First-principles data

According to SevenNet-l3i5 (machine-learned potential), rhombohedral ordered In1.5Ga0.5O3 (R3, No. 146) has a formation energy from the elements of -1.61 eV atom⁻¹.
According to PW91, a (010)-oriented surface of orthorhombic AlBN2 (Pmc2_1, No. 26) (20.1 Å film) (remark: doubtful: it includes the strain energy of another functional's geometry) has a surface energy σ of 2.74 J/m2.
At the PBEsol level, a (11-20)-oriented surface of rhombohedral RuCoAl4 (R-3m, No. 166) (6.1 Å film) shows a surface energy σ of 1.64 J/m2.
According to LDA, a neutral N vacancy (V_{N}) (site 5 of 5) in rhombohedral ordered In0.4Ga0.6N (R3m, No. 160) (30-atom cell, from the pure elements) (remark: doubtful: it includes the strain energy of another functional's geometry) has an energy of formation of 3.75 eV.
According to PBEsol, a (10-10)-oriented slab of Pd (about 9 Å thick) has a workfunction of 5.30 eV.
According to PBEsol, a (110)-oriented surface of tetragonal HfBiZn (P4/mmm, No. 123) (9.1 Å film) (remark: doubtful: the cells may differ in a second way, such as a distortion that only some of them made, so their differences needn't come from the stated change) has a surface energy σ of 0.69 J/m2.
At the PBE level, trigonal ordered Sn0.25Si0.75 (P3m1, No. 156) (remark: doubtful: it includes the strain energy of another functional's geometry) shows a formation energy from the elements of 0.16 eV atom⁻¹.
At the PBEsol level, rock-salt PbTe (Fm-3m, No. 225) shows a cell volume per atom of 33.4 Å^3/atom. Measurements on PbTe (Fm-3m) find a volume of 33.36 Å³/atom (120 K, diffraction).
At the HSE06 level, a (010)-oriented surface of monoclinic CdV2O6 (C2/m, No. 12) (3.6 Å film) shows an IP of 8.37 eV.
At the PBEsol level, the (100) surface of HfZrN (Pmn21) (4.9 Å film) shows a surface energy σ of 2.47 J/m2.
According to LDA, Sb at the Sn position (Sb_{Sn}) (next to 4 Sn) in rhombohedral ordered Si0.5Sn0.5 (R3m, No. 160) (1 in 16) (remark: doubtful: it includes the strain energy of another functional's geometry) has a substitutional energy of 0.24 eV.
At the PBEsol level, rhombohedral ScBiAlGaO6 (R3, No. 146) shows an average electron effective mass of 0.71 mₑ.
According to HSE06, a (100)-oriented surface of tetragonal PbSnSe2 (P4/nmm, No. 129) (8.7 Å film) has a computed band gap of 1.37 eV.
At the revPBE level, a (0001)-oriented surface of rhombohedral TiW4 (R-3m, No. 166) (4.6 Å film) shows an average DOS within approximately ±0.2 eV of the Fermi level of 1.312 states/eV per atom.
According to r2SCAN+D4, rhombohedral ordered CdS0.8Se0.2 (R3m, No. 160) has a computed largest Eg near the Fermi energy of 1.205 eV and a computed energy separation between the highest filled and lowest empty states of 1.205 eV.
According to PET-OMAD-S+D3(BJ) (machine-learned potential), monoclinic ordered Mg0.5Cd0.5ClBr (Cm, No. 8) (remark: without LO-TO splitting) has a highest Γ-point phonon frequency of 287 1/cm.
According to PBE, rhombohedral ordered HgS0.5Te0.5 (R3m, No. 160) (remark: doubtful: it includes the strain energy of another functional's geometry) has a formation energy from the elements of -0.09 eV atom⁻¹.
At the PBEsol level, monoclinic ordered Hf0.5Ti0.5O2 (P2_1/m, No. 11) shows a cell parameter a of 6.175 Å, a lattice constant b of 3.849 Å, a unit-cell parameter c of 9.274 Å, a density ρ of 4.376 g/cm^3, a ⟨dNN⟩ of 1.881 Å and a conventional-cell β of 91.36 °. Experimentally, Hf0.5Ti0.5O2 (Pbcn) has a density of 7.21 g/cm³.
At the MACE-MPA-0 (machine-learned potential) level, a (110)-oriented surface of cubic Li2AgAl (F-43m, No. 216) (8.8 Å film) shows a surface energy σ of 0.78 J/m2.
According to PBEsol, a (100)-oriented surface of D022 TiAl3 (3.8 Å film) has a ⟨dNN⟩ of 2.688 Å, a geometric slab thickness excluding atomic radii of 2.070 Å and a minimum atomic pair distance r_min of 2.672 Å.
According to PBEsol, monoclinic ordered W0.5Mo0.5Si2 (P2_1/m, No. 11) has an average DOS within approximately ±0.4 eV of the Fermi level of 0.120 states/eV per atom.
At the HSE06@PBE level, the (10-10) surface of wurtzite AlN (P63mc) (8.1 Å film) shows a computed band gap of 3.79 eV. Experimentally, bulk AlN (wurtzite, P63mc) has a band gap of 6.28 eV (300 K).
At the HSE06@PBE level, a nanosheet of monoclinic W2MoS3Se3 (Cm, No. 8) (2 layers) (remark: doubtful) shows an electron affinity χ of 3.28 eV.
According to PBEsol, a (11-20)-oriented surface of rhombohedral CoAg (R-3m, No. 166) (9.3 Å film) has a surface energy σ of 1.35 J/m2.
At the r²SCAN level, orthorhombic PbFe2S3 (Cmcm, No. 63) (remark: doubtful: it includes the strain energy of another functional's geometry) shows a formation energy from the elements of -0.30 eV atom⁻¹.
At the CHGNet 0.3.0 (machine-learned potential) level, a (110)-oriented surface of anatase-type ZrO2 (4.3 Å film) shows a surface energy σ of 1.44 J/m2. Experiment gives ZrO2 (monoclinic, P21/c) a mean surface energy of 3.4 J/m² (surface enthalpy, anhydrous surface, averaged over facets, calorimetry on nanoparticles).
According to LDA, Ni at the Cu position (Ni_{Cu}) in hexagonal CaCuP (P6_3/mmc, No. 194) (1 in 8) has an average DOS within approximately ±0.4 eV of the Fermi level of 0.162 states/eV per atom.
According to PBEsol, CdAl2SnSb4 (Cm) has a cell volume per atom of 31.7 Å^3/atom.
At the PBEsol level, a neutral Si vacancy (V_{Si}) (next to 1 Mo, 5 Si and 4 W) in orthorhombic W2MoSi6 (Fmmm, No. 69) (27-atom cell) shows an average DOS within approximately ±0.4 eV of the Fermi level of 0.348 states/eV per atom.
At the PET-OMAD-S (machine-learned potential) level, a (11-20)-oriented surface of WC-type NbN (7.3 Å film) shows a surface energy σ of 2.86 J/m2.
At the PBEsol level, a neutral In vacancy (site 2 of 2) in Sc2In2AlN5 (R3m) (40-atom cell) (remark: doubtful) shows a total spin magnetic moment of the cell of 0.197 μB and a largest on-site spin moment of 0.024 μB.
At the PBEsol level, Hg at the Ga position (Hg_{Ga}) (site 1 of 5) in trigonal InGa5N6 (P3m1, No. 156) (1 in 15) (remark: doubtful) shows a total spin magnetic moment of the cell of 0.249 μB and a largest on-site spin moment of 0.032 μB.